Computed values

cubic Sn2AuIn in Fm-3m, #225 by PBEsol (remark: doubtful) => D(E) averaged from about 0.2 eV below to about 0.2 eV above EF 0.422 states/eV per atom, mean Fermi speed 7.483 10⁵ m/s
rhombohedral CoAu in R-3m, #166 by PBE => magnetization M 0.88 μB/atom
hexagonal Al3Ta3As8 in P-6, #174 by PET-OMat-S (machine-learned potential) => formation enthalpy 0.05 eV per atom
tetragonal ordered Ba0.5Ca0.5SnO3 in P4/mmm, #123 by r²SCAN => calculated energy gap 1.94 eV
monoclinic Ge2Sb2Se2Te3 in Cm, #8, (100)-plane biaxial strain: +1.5%, cell clamped out of plane by r²SCAN => strain energy per atom 5.976 meV/atom, direction-averaged in-plane stress σip (positive for tension) 1.478 GPa
YNbO4 in Pmc21 by MACE-MPA-0 (machine-learned potential) => polycrystalline shear modulus in the Voigt-Reuss-Hill approximation 53.15 GPa, VRH Young's modulus 138.9 GPa, νH 0.307, vL (polycrystal) 5.995 km/s, polycrystalline transverse sound velocity 3.163 km/s, Debye temperature from elastic constants 450.0 K
α-Cr2O3, +1% biaxial strain parallel to (10-10) by MACE-MPA-0 (machine-learned potential) => atomic volume 10.4 Å³/atom; vs experimental value: unstrained Cr2O3 (R-3c): volume = 9.64 Å³/atom (diffraction)
Hg2SSe in P3m1, -1% biaxial strain in the (0001) plane by LDA => calculated energy gap 0.00 eV
tetragonal AgReO4 in I41/a, #88, +3.6% biaxial strain parallel to (100) by PBEsol => calculated minimum direct energy gap 1.949 eV
orthorhombic Y2O3 in Pbcn, #60 by PBEsol (remark: doubtful) => mh* (harmonic average over directions) 1.767 m_0
orthorhombic tridymite (SiO2) in C2221 by PBE => a 5.042 angstrom, lattice constant b 8.898 angstrom, lattice parameter c 8.397 angstrom, ρ 2.119 g/cm3, nearest-neighbor distance averaged over all atoms 1.620 angstrom, minimum distance from Si to its nearest neighbors 1.616 angstrom; vs experimental value: a = 5.034, b = 8.755, c = 8.212 Å (diffraction, on the paper's own axes), density = 2.26 g/cm³ (α-tridymite, natural mineral)
AgInTe2 in P-4m2 by PBEsol => formation enthalpy -0.21 eV per atom; vs experimental value: AgInTe2 (I-42d): formation enthalpy = -123 kJ/mol, or -0.3187 eV/atom
orthorhombic ordered Ba0.5Sr0.5Hf0.5Ti0.5O3 in Pmm2, #25 by PBE (remark: doubtful) => mh* (harmonic average over directions) 1.290 m_0
orthorhombic BaSrNbTiO6 in Pmmm, #47 by MACE-MPA-0 (machine-learned potential) => atomic volume 13.4 Å³/atom
trigonal Hf2ZrSe6 in P-3m1, #164 by PBE => atomic volume 23.6 Å³/atom
cubic ReO3 in Pm-3m, +1.5% biaxial strain in the (110) plane, other dimensions held by PW91 => mean Fermi speed 8.297 10⁵ m/s